Al2 Ga1 Zr1 in I4/mmm, tetragonal, at 15 GPa; SCAN; DOS within ~0.2 eV of E_F 0.282 states/eV per atom; mean Fermi speed 7.124 10⁵ m/s
Mg2Ni3Si in R-3m; r2SCAN+rVV10; DOS within ~0.2 eV of E_F 0.376 states/eV per atom
Bi1 N1 Y2 in P4/nmm, tetragonal; PBEsol; DOS within ~0.2 eV of E_F 0.111 states/eV per atom
In1 Mn1 in P6/mmm, hexagonal; HSE12; DOS within ~0.2 eV of E_F 0.360 states/eV per atom; spin polarization ratio near the Fermi energy -15.72 %; largest local spin magnetic moment μ_spin 4.390 μB
W2Co3Al in Cmmm, -3.6% biaxial strain in the (001) plane; LDA; DOS within ~0.2 eV of E_F 0.947 states/eV per atom
CaTiPt2Sn in I-4m2; optB86b-vdW; DOS within ~0.2 eV of E_F 0.755 states/eV per atom
manganese aluminum boride MAB phase, -1% uniaxial strain along [100]; LDA; DOS within ~0.2 eV of E_F 0.646 states/eV per atom; spin polarization ratio near the Fermi energy 19.89 %; largest local spin magnetic moment μ_spin 0.339 μB; vs experiment: unstrained Mn2AlB2 (Cmmm): ordered moment 0.71 μB (for Mn, 1.6 K, neutron powder diffraction)
TaAu5 in P-62m; HSE06; DOS within ~0.2 eV of E_F 0.291 states/eV per atom
Ca1 Pt3 Sr1 Zn1 in R3m, rhombohedral, at 10 GPa; HSE06; DOS within ~0.2 eV of E_F 0.210 states/eV per atom
Cu1 Ni2 Si1 in I4/mmm, tetragonal; MS2; DOS within ~0.2 eV of E_F 0.490 states/eV per atom; mean Fermi speed 5.227 10⁵ m/s
VAlB in Cmcm; PBEsol; DOS within ~0.2 eV of E_F 0.619 states/eV per atom; unscreened plasma energy averaged over polarisation directions 3.930 eV; orientationally averaged ρλ figure of merit 12.34 10⁻¹⁶ Ω m²
Ti3Cu in Pm-3n, on the lattice of Ti3Pd; PBEsol (remark: doubtful: the average over energy may be far from the value at the Fermi level itself, and can even change the other way); DOS within ~0.2 eV of E_F 1.301 states/eV per atom
Cu1 Pd4 in I4/mmm, tetragonal; AM05 (remark: doubtful); DOS within ~0.2 eV of E_F 1.773 states/eV per atom
MgSc2Zn in Fm-3m; PBEsol; DOS within ~0.2 eV of E_F 1.029 states/eV per atom; mean Fermi speed 2.454 10⁵ m/s; Hill-averaged shear modulus G_H 38.47 GPa; VRH Young's modulus 96.22 GPa; c11 88.63 GPa; c12 52.11 GPa
N5 Nb2 Ta1 Ti2 in P3m1, trigonal; PBEsol; DOS within ~0.2 eV of E_F 0.491 states/eV per atom; Hill-averaged shear modulus G_H 201.2 GPa; VRH Young's modulus 497.3 GPa; c11 584.1 GPa; c12 187.6 GPa; c13 123.8 GPa
Zr2VC in P-6m2; PBEsol; DOS within ~0.2 eV of E_F 1.141 states/eV per atom
titanium ditelluride in R-3m, rhombohedral; LDA; DOS within ~0.2 eV of E_F 0.522 states/eV per atom; mean Fermi speed 3.957 10⁵ m/s
WRu2Ir in Cmcm; optB88-vdW; DOS within ~0.2 eV of E_F 0.648 states/eV per atom
Al1 Ta4 W5 in P4/mmm, tetragonal; optB88-vdW; DOS within ~0.2 eV of E_F 0.717 states/eV per atom
Hg2OS in Cm, on the lattice of Cd2OS; LDA; DOS within ~0.2 eV of E_F 0.073 states/eV per atom
PdAuZn in I4mm; r2SCAN+SOC; DOS within ~0.2 eV of E_F 0.292 states/eV per atom; mean Fermi speed 8.959 10⁵ m/s
C1 N4 Ta2 W3 in P-6m2, hexagonal; HSE06; DOS within ~0.2 eV of E_F 0.276 states/eV per atom
Au1 Zn1 Zr1 in P63/mmc, hexagonal; r2SCAN-L; DOS within ~0.2 eV of E_F 0.487 states/eV per atom
SrPt4Ag in F-43m, on the lattice of CaPt4Ag; MS-B86bl; DOS within ~0.2 eV of E_F 0.542 states/eV per atom
Hf2 O1 Ti2 in P4/mmm, tetragonal, -1% uniaxial strain along [110]; HSE06; DOS within ~0.2 eV of E_F 0.508 states/eV per atom; ΔE vs. the undeformed cell 1.286 meV atom⁻¹; uniaxial stress (tension positive) -2.460 GPa
Be5 Ti1 in P6/mmm, hexagonal; HSE06; DOS within ~0.2 eV of E_F 0.231 states/eV per atom; Hill-averaged shear modulus G_H 139.1 GPa; VRH Young's modulus 309.6 GPa; c11 290.4 GPa; c12 71.82 GPa; c13 41.61 GPa
C3 Si5 in Amm2, orthorhombic, at 16 GPa; r2SCAN; DOS within ~0.2 eV of E_F 0.247 states/eV per atom
Co1 O2 Pt1 in R-3m, rhombohedral, +3% shear strain between [1-100] and [11-20]; HSE06; DOS within ~0.2 eV of E_F 0.063 states/eV per atom; ΔE vs. the undeformed cell 1.424 meV atom⁻¹; shearing stress 2.222 GPa
nickel phosphorus triselenide in C2/m, monoclinic, +1.2% biaxial strain in the (001) plane; LDA (remark: not the ground state); DOS within ~0.2 eV of E_F 0.753 states/eV per atom; spin polarization ratio near the Fermi energy -0.87 %; largest local spin magnetic moment μ_spin 0.500 μB
Co1 Mo3 in Immm, orthorhombic, +0.5% uniaxial strain along [001]; r2SCAN+rVV10; DOS within ~0.2 eV of E_F 0.742 states/eV per atom; mean Fermi speed 4.584 10⁵ m/s; spin polarization ratio near the Fermi energy 6.80 %; largest local spin magnetic moment μ_spin 1.850 μB; ΔE vs. the undeformed cell 0.240 meV atom⁻¹; uniaxial stress (tension positive) 1.226 GPa
TaCrC in P3m1, -0.75% biaxial strain in the (11-20) plane; r2SCAN+SOC; DOS within ~0.2 eV of E_F 0.420 states/eV per atom; mean Fermi speed 4.039 10⁵ m/s
Au1 Ta1 in P4/mmm, tetragonal, on the lattice of TaPt; LDA; DOS within ~0.2 eV of E_F 0.702 states/eV per atom; mean Fermi speed 6.218 10⁵ m/s